Simulation summary

triclinic Zn<sub>2</sub>TeO<sub>3</sub>F<sub>2</sub> in P-1 by a learned potential, on a structure that the potential relaxed and DFT didn't -> equilibrium volume V<sub>0</sub> from ML force field relaxation only (no DFT relaxation) 13.79 Å³/atom, MLFF formation energy E<sub>form</sub> of the MLFF-optimised structure without DFT re-optimisation -1.857 eV per atom, MLIP energy above competing phases (MLIP-relaxed structure, no DFT relaxation) 61 meV/atom
tetragonal LiMnAs in P4/nmm by HSE06 -> calculated minimum vertical gap between the valence and conduction bands 1.92 eV
rhombohedral In<sub>6</sub>UO<sub>12</sub> in R-3, temperature: 300 by Boltzmann equation in PET-OMat, on a structure that the potential relaxed and DFT didn't -> average κ<sub>L</sub> at 300 K (MLIP, BTE) 4.51 W/(m·K), largest eigenvalue of the κ<sub>l</sub> tensor at 300 K (MLIP + BTE) 5.64 W/(m·K), lowest principal lattice thermal conductivity (LTC) at 300 K from a phonon BTE calculation with a machine learning potential (MLP) 3.95 W/(m·K), anisotropy factor κ<sub>lat</sub>(max)/κ<sub>lat</sub>(min) at T = 300 K from the BTE with MLIP force constants 1.43, orientation-averaged phonon thermal conductivity at 300 K excluding phonon-isotope scattering (BTE with MLIP force constants) 4.51 W/(m·K), mean relative phonon linewidth at 300 K (BTE, machine-learning potential) 3.1 %
hexagonal BaAgBi in P6<sub>3</sub>/mmc by r²SCAN with spin-orbit coupling -> signed inversion gap at the r2SCAN level (positive if normal, negative if inverted) -0.62 eV
rhombohedral Ca<sub>2</sub>P in R-3m by r²SCAN+rVV10, for the best-conducting or the mean polarisation -> photon energy for an interband contribution of 1 to the imaginary permittivity (light polarized along the best-conducting direction or polarization-averaged) 1.22 eV, lowest plasmon resonance energy (max-conductivity or avg. polarization) 0.98 eV
YIr3C in Pm-3m by PBEsol -> net magnetization 0.0 Bohr magnetons per atom
tetragonal Ag<sub>2</sub>PtBr<sub>6</sub> in I4/m by r²SCAN+rVV10 -> calculated bandgap 1.0 eV
tetragonal CuAlGe<sub>2</sub>As<sub>4</sub> in I-4 by r2SCAN -> E<sub>form</sub> -0.2 eV per atom
orthorhombic Na<sub>2</sub>GeO<sub>3</sub> (sodium metagermanate) in Cmc2<sub>1</sub> by G0W0 with spin-orbit coupling -> calculated bandgap 6.3 eV
orthorhombic TlPb<sub>2</sub>Nb<sub>3</sub>O<sub>10</sub> in Pmc2<sub>1</sub> by DD-r²SCANH with spin-orbit coupling -> calculated bandgap 3.3 eV
tetragonal ZrNiPt<sub>2</sub> in P4/mmm by r2SCAN -> crystal density 14.72 g/cc, energy above the lowest-energy combination of other phases 3 meV/atom, cohesive energy E<sub>c</sub> 6.34 eV per atom, total DOS at the Fermi energy 0.18 per eV per atom
tetragonal Ti<sub>6</sub>Cu<sub>2</sub>Ag in I4/mmm by r²SCAN+rVV10 -> net magnetization 0.0 Bohr magnetons per atom
hexagonal SrBe<sub>3</sub>O<sub>4</sub> in P-62c by r²SCAN+rVV10 -> calculated bandgap 4.5 eV
cubic caesium lithium molybdate by HSE06 -> calculated bandgap 6.0 eV [experiment: optical gap 4.2 eV (single crystal, optical absorption edge)]
trigonal Li<sub>3</sub>DySb<sub>2</sub> in P-3m1 by PBEsol, at 300 K with vibrations -> PBEsol volume at 300 K including vibrational effects 20.90 Å³/atom
orthorhombic Ce<sub>2</sub>ThO<sub>6</sub> in Immm by r2SCAN -> mean atomic volume 14 Å³/atom
Na4TlSe in Cmcm, wavelength: 633, thickness: 10 by PBE -> lowest principal plasma energy 1.03 eV, photon-energy span of the optically clear window above the lowest-lying plasmon mode 0.00 eV, reflectance at 633 nm 48 %, localized surface plasmon resonance quality factor −ε<sub>1</sub>/ε<sub>2</sub> at 633 nm 0.23, CIE L* 77, CIELAB a* -6
tetragonal AgCaTeF in P4/nmm by r²SCAN+rVV10 -> E<sub>form</sub> -2.1 eV per atom
cubic sodium tetraselenophosphate in I-43m by HSE06 -> calculated bandgap 2.1 eV
NaCuP in P63/mmc by r²SCAN+rVV10, from the optical spectrum -> free-carrier plasma frequency ω<sub>p</sub> 5.23 eV
cubic ScMgIr<sub>2</sub> in Fm-3m by PBEsol -> Allen–Dynes logarithmic average frequency 14.7 meV, λ<sub>ep</sub>⟨(ħω)²⟩ 65 meV²
monoclinic Ga<sub>2</sub>GeO<sub>5</sub> in C2/c by Boltzmann equation in r²SCAN -> average κ<sub>L</sub> at 300 K (BTE, r2SCAN) 7.26 W/(m·K)
hexagonal CsRbSn<sub>2</sub>Bi<sub>2</sub> in P-6m2 by r²SCAN+rVV10 -> mean atomic volume 41 Å³/atom
tetragonal SrIn<sub>2</sub>Cl<sub>4</sub> in I-42d by r²SCAN+rVV10 -> E<sub>form</sub> -1.8 eV per atom
cubic Li<sub>2</sub>HgAl in F-43m by PBEsol -> mean atomic volume 16 Å³/atom
monoclinic ZnC<sub>2</sub>N<sub>3</sub> in C2/m by r²SCAN+rVV10, from the elastic constants -> v<sub>L</sub> (polycrystal) 4.14 km s⁻¹, polycrystalline shear wave velocity v<sub>s</sub> 2.05 km s⁻¹, Debye temperature θ<sub>D</sub> calculated from elastic constants 223 K
Ba2BiPaO6 in R-3 by r2SCAN (remark: or more) -> m*<sub>e</sub> along the lightest axis 50 m₀, electron effective mass in the heaviest direction 50 m₀
monoclinic YBC in C2/m by r²SCAN+rVV10 -> crystal density 4.37 g/cc, cohesive energy E<sub>c</sub> 6.71 eV per atom, total DOS at the Fermi energy 0.222 per eV per atom
rhombohedral KScP<sub>2</sub>O<sub>7</sub> (potassium scandium pyrophosphate) in R3 by r2SCAN -> net magnetization 0.0 Bohr magnetons per atom
orthorhombic K<sub>2</sub>ZnCH<sub>6</sub> in Pnma by r2SCAN -> maximum zone-center phonon frequency without the nonanalytic correction 3050 cm⁻¹, Raman scattering efficiency of the strongest peak in the 700–1400 cm⁻¹ range 19.8 10⁻⁹ per cm and steradian, total Raman efficiency S<sub>tot</sub> in the 700–1400 cm⁻¹ window without LO lines 100.8 10⁻⁹ per cm and steradian, integrated intensity of the strongest Raman peak between 700 and 1400 cm⁻¹ relative to the whole spectrum 3 %
orthorhombic TlCuTe in Pnma by r²SCAN+rVV10 -> mean atomic volume 24 Å³/atom
zirconium tin carbide MAX phase, temperature: 1600 by PET-MAD -> linear thermal expansivity α averaged over 300–1600 K in MD with a foundation potential 9.4 ppm/°C, axial CTE anisotropy α<sub>max</sub> − α<sub>min</sub> (300–1600 K, universal MLIP MD) 2.5 ppm/°C